Compound  Symmetry  Case  experiment  Functional  Remark  Result
Y₅O₇  C2/m  -  -  r2SCAN+D3(BJ)  -  average DOS within approximately ±0.4 eV of the Fermi level 0.123 states/eV per atom
HfSn2S5Se  Cm  -  -  r2SCANh  -  calculated lowest direct bandgap 1.915 eV
BaAgCuSb₂  P4/nmm  -  -  DFT-r2SCAN  -  average DOS within approximately ±0.2 eV of the Fermi level 0.364 states/eV per atom
Ba₂HfO₄  I4/mmm  -  -  DFT (LDA)  -  volume per atom 16.1 Å³ per atom
stannite copper cadmium tin sulphide  -  -  band gap = 1.29 eV (stannite, direct)  DFT-HSE06  -  calculated band gap Eg 1.05 eV
Ir₃Co₄  R3m  [11̄00] axis strained uniaxially by -1%  -  DFT-HSE06  -  magnetization M 1.17 μB/atom
NbS₂ (niobium(IV) sulfide)  R3̄m  [112̄0] axis strained uniaxially by -1%  -  rev-vdW-DF2  -  average DOS within approximately ±0.2 eV of the Fermi level 0.600 states/eV per atom; average Fermi velocity 4.322 10⁵ m/s; energy relative to the unstrained structure 0.785 meV atom⁻¹; uniaxial stress (+ tensile, − compressive) -1.472 GPa
C₆H₈B₂O₄  P1̄  biaxially strained by -1.2% in the (010) plane  -  DFT (LDA)  -  conduction-band effective mass 1.82 m0
PtGa₂SnO₆  R3  -  -  DFT-PBEsol  -  volume per atom 11.3 Å³ per atom
Au3Ag4In2  C2/m  -  -  DFT-PBEsol  -  ΔHf -0.12 eV/atom
In₃Ag₂Co₂Sb₃  P3m1  [11̄00] axis strained uniaxially by -3.6%  -  HSEsol+SOC  -  calculated band gap Eg 0.00 eV
pyrite platinum dinitride  -  biaxially strained by -1.5% in the (111) plane  unstrained PtN2 (Pa-3): a = 4.804 Å (synchrotron X-ray diffraction)  DFT-HSE06  -  a 4.756 angstrom; crystal density 13.78 g/cm3; ⟨dNN⟩ 1.623 angstrom; shortest N–neighbor distance in the first coordination shell 1.410 angstrom; first-shell N bond distance (max.) 1.415 angstrom; strain component in the direction normal to (111) 1.301 %
AlIn₃Br₁₂  C2  biaxially strained by +1.6% in the (100) plane  -  HSE06+D3  -  a 13.18 angstrom; lattice parameter b 11.78 angstrom; c 6.792 angstrom; crystal density 4.259 g/cm3; ⟨dNN⟩ 2.615 angstrom; shortest In–neighbor distance in the first coordination shell 2.684 angstrom
TiRh₇  Fm3̄m  -  -  MS-B86bl  doubtful: the k-mesh, or the interpolation on it, may be too coarse  average DOS within approximately ±0.2 eV of the Fermi level 0.818 states/eV per atom
Zn2SnSiO6  R3  -  -  OFR2  -  conduction-band effective mass 0.24 m0
Hf₄SnS₃Se₇  P3m1  -  -  r2SCAN+D3(BJ)  -  harmonic mean of the directional hole effective masses 0.292 m0
Nb2MoO8  Cmm2  at 5 GPa  -  GLLB-SC  doubtful: the result may have an error that comes from the set-up or the analysis  conduction-band effective mass 2.52 m0
Co2NiGe3  P4/mmm  -  -  PBEsol+SOC  -  magnetization M 0.21 μB/atom
Cu₂CdGeTe₄  I4̄  -  -  DFT-PBEsol  -  volume per atom 28.2 Å³ per atom
Co₄Si  I4/m  non-spin-polarized  -  RPA@PBEsol  doubtful: it includes the strain energy of another functional's geometry  energy difference ΔE relative to the calculation started from ferromagnetic (FM) order 127.6 meV per Co atom
ZrMo₃Se₈  R3̄m  -  -  r2SCAN+rVV10  -  ΔHf -0.70 eV/atom
Pb₂ErSbO₆  Fm3̄m  -  -  mBEEF  -  volume per atom 14.4 Å³ per atom
WTi₂Al₃  Amm2  [001] axis strained uniaxially by +2.4%  -  rSCAN  -  calculated band gap Eg 0.00 eV
Mn₃Co₄Pd  P4̄m2  -  -  MVS  -  average DOS within approximately ±0.2 eV of the Fermi level 1.373 states/eV per atom; near-EF spin polarization -1.04 %; highest spin moment of any atom 4.070 μ_B